Calculated properties

Q: What does DFT (PBE) give for Al2 B2 Ga1 N5 (space group R3m, rhombohedral) (uniaxial strain ε = -1.2% along [0001]) (remark: without LO-TO splitting)?
A: The highest zone-center phonon frequency is 1152 cm⁻¹.

Task: estimate the CHGNet 0.3.0 (machine-learned potential) result for Ni1 W1 (space group P4/mmm, tetragonal) ((001) biaxial strain, ε = +1.6%) (remark: without LO-TO splitting).
Answer: highest zone-center phonon frequency 217 cm⁻¹

Q: What does PBE+D3 give for Ag1 Cl2 Li1 (space group R$\bar{3}$m, rhombohedral) (remark: without LO-TO splitting)?
A: The highest zone-center phonon frequency is 317 cm⁻¹.

Q: What does PET-OMAD-S (machine-learned potential) give for tungsten triselenide (WSe$_{3}$) (space group P4/mbm, tetragonal) (remark: without LO-TO splitting)?
A: The highest zone-center phonon frequency is 346 cm⁻¹.

Q: What does DFT (PBE) give for RbNaHI (space group P4mm) (remark: without LO-TO splitting)?
A: The highest zone-center phonon frequency is 749 cm⁻¹.

Task: estimate the MACE-MPA-0+D3(BJ) (machine-learned potential) result for O6 Sr1 Ti1 Y2 (space group R32, rhombohedral) (remark: without LO-TO splitting).
Answer: highest zone-center phonon frequency 678 cm⁻¹

Task: estimate the Stillinger-Weber (force field) result for Cd2 S1 Se1 (space group P$\bar{4}$m2, tetragonal) ((001) biaxial strain, ε = -1.5%) (remark: without LO-TO splitting).
Answer: highest zone-center phonon frequency 370 cm⁻¹

Q: What does DFT (PBEsol) give for Bi2 Fe1 O6 Sc1 (space group R3, rhombohedral) (uniaxial strain ε = +0.75% along [0001]) (remark: not the ground state; without LO-TO splitting)?
A: The highest zone-center phonon frequency is 631 cm⁻¹.

Task: estimate the DFT (PBEsol) result for anti-CdCl2-type cesium oxide ((0001) biaxial strain, ε = -1.5%) (remark: without LO-TO splitting).
Answer: highest zone-center phonon frequency 299 cm⁻¹

Task: estimate the CHGNet 0.3.0 (machine-learned potential) result for auricupride (AuCu$_{3}$) (remark: without LO-TO splitting).
Answer: highest zone-center phonon frequency 178 cm⁻¹

Task: estimate the EAM (force field) result for Co4 Fe5 Ni1 (space group P4/mmm, tetragonal) (remark: without LO-TO splitting).
Answer: highest zone-center phonon frequency 286 cm⁻¹

Q: What does r2SCAN meta-GGA give for Cd3 Se2 Te2 Zn1 (space group P3m1, trigonal) (uniaxial strain ε = -4.5% along [0001]) (remark: without LO-TO splitting)?
A: The highest zone-center phonon frequency is 226 cm⁻¹.

Task: estimate the SevenNet-0 (machine-learned potential) result for Li2PbO2 (space group C2/c) (remark: without LO-TO splitting).
Answer: highest zone-center phonon frequency 711 cm⁻¹

Q: What does DFT (PBE) give for lanthanum niobate (LaNbO$_{4}$) (space group P$\bar{4}$m2, tetragonal) (at the lattice parameters of LuNbO$_{4}$) (remark: without LO-TO splitting)?
A: The highest zone-center phonon frequency is 704 cm⁻¹.
Experiment gives LaNbO4 (C2/c) a highest zone-centre phonon of 803 cm⁻¹ (at room temperature, by Raman spectroscopy, on a polycrystal).

Q: What does MACE-MPA-0 (machine-learned potential) give for Co1 Fe1 Ir2 Ti4 (space group R$\bar{3}$m, rhombohedral) (remark: without LO-TO splitting)?
A: The highest zone-center phonon frequency is 263 cm⁻¹.

Q: What does GFN1-xTB (tight binding) give for w-boron nitride (space group P6$_{3}$mc, hexagonal) ((10$\bar{1}$0) biaxial strain, ε = -1%) (remark: without LO-TO splitting)?
A: The highest zone-center phonon frequency is 1049 cm⁻¹.
Experimentally, unstrained BN (hexagonal, AA' stacking, P63/mmc) has a highest zone-centre phonon of 1367 cm⁻¹ (infrared spectroscopy).

Q: What does SevenNet-0 (machine-learned potential) give for V3Fe (space group Fm-3m) (on the lattice of V3Mo) (remark: without LO-TO splitting)?
A: The highest zone-center phonon frequency is 171 cm⁻¹.

Task: estimate the PET-OMAD-S (machine-learned potential) result for O6 Sn1 Sr2 Ti1 (space group P4/mmm, tetragonal) (at p = 3 GPa) (remark: without LO-TO splitting).
Answer: highest zone-center phonon frequency 816 cm⁻¹

Task: estimate the DFT (PBE) result for Al2 In1 O6 Sc1 (space group P2$_{1}$/c, monoclinic) (remark: without LO-TO splitting).
Answer: highest zone-center phonon frequency 769 cm⁻¹

Q: What does DFT (PBEsol) give for zinc-blende aluminum phosphide (space group F$\bar{4}$3m, cubic) (remark: without LO-TO splitting)?
A: The highest zone-center phonon frequency is 436 cm⁻¹.
Measurements on AlP (F-43m) find a zone-centre TO phonon of 54.62 meV (zincblende, 300 K).

Task: estimate the PET-MAD-S 1.6 (machine-learned potential) result for w-indium nitride (at p = 1.5 GPa) (remark: without LO-TO splitting).
Answer: highest zone-center phonon frequency 579 cm⁻¹
In experiments on InN (F-43m), the highest zone-centre phonon is 457 cm⁻¹ (film, Raman scattering).

Task: estimate the PBE+D3(BJ) result for Mg1 Se2 (space group I4/mmm, tetragonal) (remark: without LO-TO splitting).
Answer: highest zone-center phonon frequency 210 cm⁻¹

Task: estimate the GFN1-xTB (tight binding) result for vanadium nitride (VN) (space group P6$_{3}$/mmc, hexagonal) (remark: without LO-TO splitting).
Answer: highest zone-center phonon frequency 455 cm⁻¹

Task: estimate the DFT (PBEsol) result for TiSi (space group Cmmm) (remark: without LO-TO splitting).
Answer: highest zone-center phonon frequency 365 cm⁻¹